| formula | symmetry | system | method | remark | result | experiment |
|---|---|---|---|---|---|---|
| Mn2Pd3 | I4/mmm | - | DFT-PBEsol | not the ground state | DOS near EF (about ±0.4 eV) 0.586 states/eV per atom; spin polarisation of the electronic states near the Fermi level -7.20 %; highest spin moment of any atom 3.890 Bohr magnetons | Mn2Pd3 (phase not stated): ordered moment 4.1 μB (for Mn, neutron diffraction) |
| Mg2Al2Se3Te2 | P-3m1, no. 164 | 2D sheet, 2 layers | PBEsol+D3(BJ) | - | electron affinity (EA) 3.3 eV | - |
| D03 Fe3Ga | Fm-3m | Bi substituting for Ga, 1 in 8 | DFT-PBEsol | - | ΔE_sub 2.4 eV | - |
| Ir | - | (0001) thin film, about 13 Å thick, with Pd for the outermost Ir | DFT-HSE06 | - | DOS near EF (about ±0.2 eV) 0.898 states/eV per atom | - |
| Pt3NiCu4 | Amm2, no. 38 | neutral platinum vacancy defect (next to 5 Cu, 1 Ni and 6 Pt), 32-atom cell | DFT-r2SCAN | - | DOS near EF (about ±0.4 eV) 0.754 states/eV per atom; spin polarisation of the electronic states near the Fermi level -30.16 %; net spin magnetic moment per cell 3.444 Bohr magnetons; highest spin moment of any atom 0.762 Bohr magnetons | - |
| monoclinic Sr2SiO4 | - | silver at the strontium position (8-fold site), 1 in 8 | SCAN+rVV10 | - | calculated widest band gap in the vicinity of the Fermi level 3.626 eV; calculated occupied-unoccupied gap 0.741 eV | - |
| α-Zr2N2S (11-20) surface | - | 5.4 Å film | HLE17 | - | electron affinity (EA) 3.9 eV | - |
| Ti5S4 | I4/m | N substituting for S, 1 in 12 | DFT-r2SCAN | - | DOS near EF (about ±0.4 eV) 0.706 states/eV per atom | - |
| Cs2TeI4 | I4/mmm | (101) surface, 19.3 Å film | DFT-r2SCAN | - | ionization potential 5.1 eV | - |
| Sr2Ag3ZnAl4 | C222 | Mg substituting for Ag (4-fold site), 1 in 9 | N12 | - | ΔE_sub 0.2 eV | - |
| Y4AsSe3 | Cmmm, no. 65 | sulfur at the selenium position (site 1 of 2), 1 in 12 | DFT-HSE06 | doubtful: it includes the strain energy of another functional's geometry | ΔE_sub -0.2 eV | - |
| GaS | R-3m, no. 166 | - | HSE06+D3(BJ) | - | calculated widest band gap in the vicinity of the Fermi level 2.237 eV; calculated occupied-unoccupied gap 2.237 eV | GaS (3-layer polytype, R-3m): band gap 2.55 eV (film, room-temperature photoluminescence) |